DFT results

compound & space group & case & functional & volume [Å³ per atom] & lab value \\
\hline
tetragonal zirconium titanium oxide (ZrTiO$_4$) & I-4m2 & +1.2% uniaxial strain along [110] & DFT (LDA) & 12.5 & - \\
trigonal Hg$_2$SSe & P3m1 & - & DFT (LDA) & 26.6 & - \\
ordered WS$_{0.5}$Se$_{0.5}$Te & P3m1, #156 & - & rev-vdW-DF2 & 22.2 & - \\
Ni2Ga & P63/mmc & - & DFT-PBEsol & 11.4 & - \\
rhombohedral aluminum indium gallium oxide (AlIn$_2$GaO$_6$) & R3 & - & MACE-MPA-0 (machine-learned potential) & 11.2 & - \\
zinc-blende AlP & - & -1.6% biaxial strain in the (001) plane & DFT-PBE & 20.6 & - \\
NbPtS4 & P2/m & at 1 GPa & PBE+D3(BJ) & 18.3 & - \\
orthorhombic zirconium titanium germanide (ZrTiGe$_2$) & Pmma & +2% biaxial strain in the (001) plane & DFT-PBE & 18.0 & - \\
orthorhombic platinum palladium silicide (PtPdSi$_2$) & Pmn2$_1$ & +3% uniaxial strain along [010] & PET-MAD-S 1.6 (machine-learned potential) & 15.0 & - \\
Zn₂AsBr & P2, No. 3 & +0.8% (001) biaxial strain & PBE+D3(BJ) & 22.9 & - \\
trigonal tin germanide (SnGe$_3$) & P3m1 & +0.5% biaxial strain in the (11-20) plane & vdW-DF-cx & 26.9 & - \\
tetragonal PbTiO$_3$ & P4mm & +1.6% uniaxial strain along [001] & PET-OMat-S (machine-learned potential) & 14.2 & unstrained PbTiO3 (P4mm): volume 12.63 Å³/atom (diffraction) \\
AlInO3 & R3c & - & DFT-PBEsol & 10.2 & - \\
rhombohedral Sn$_3$PO$_4$F$_3$ & R3 & -0.5% biaxial strain in the (0001) plane & PET-OMat-S (machine-learned potential) & 18.7 & unstrained Sn3PO4F3 (R3): volume 17.34 Å³/atom (diffraction) \\
HfSnS4 & I-4m2 & - & DFT-PBE & 26.0 & - \\
tetragonal Sr$_3$CoO$_4$F & I4/mcm & - & PBE+U & 14.9 & - \\
hexagonal ZrSiC$_2$ & P6$_3$mc & - & PET-OMat-S (machine-learned potential) & 13.6 & - \\
orthorhombic lithium copper vanadium oxide (LiCuVO$_4$) & Imma & - & PBE+U & 10.8 & volume 10.26 Å³/atom (diffraction) \\
AgCuIn & I4mm & +1% uniaxial strain along [001] & MACE-MPA-0 (machine-learned potential) & 17.4 & - \\
tetragonal lanthanum platinum oxide (La$_2$PtO$_4$) & I4/mmm & - & DFT-PBE & 15.4 & - \\
orthorhombic AsSbSe$_3$ & Pnma & - & DFT (LDA) & 24.6 & - \\
trigonal Zn$_2$SSe & P3m1 & +1.5% uniaxial strain along [11-20] & DFT-PBE & 22.0 & - \\
tetragonal YScPb intermetallic & I4/mmm & -1.5% biaxial strain in the (001) plane & DFT-r2SCAN & 26.6 & - \\
orthorhombic WAg intermetallic & Cmmm & - & AM05 & 16.2 & - \\
trigonal SnSi$_3$C$_2$Ge$_2$ & P3m1 & - & GFN1-xTB (tight binding) & 16.6 & - \\
L12 TaIr3 & Pm-3m & - & DFT (LDA) & 14.3 & volume 14.70 Å³/atom (diffraction) \\
tetragonal TaNbCN & P4/mmm & -2.4% biaxial strain in the (001) plane & DFT-PBE & 10.6 & - \\
cubic ruthenium silicide (RuSi$_2$) & Fm-3m & - & DFT-PBE & 15.4 & - \\
rhombohedral gallium aluminum oxide (Ga$_3$AlO$_6$) & R3 & +1.5% biaxial strain in the (0001) plane & DFT-PBE & 10.0 & - \\
hexagonal WMoS$_2$Se$_2$ & P-6m2 & -4.5% biaxial strain in the (0001) plane & PBE+D3(BJ) & 17.2 & - \\
monoclinic Cu$_4$Al$_3$ intermetallic & C2/m & +1% biaxial strain in the (001) plane & PET-OMat-S (machine-learned potential) & 13.3 & - \\
rhombohedral lead aluminum zirconium oxide (PbAl$_2$ZrO$_6$) & R32 & - & DFT-PBE & 10.8 & - \\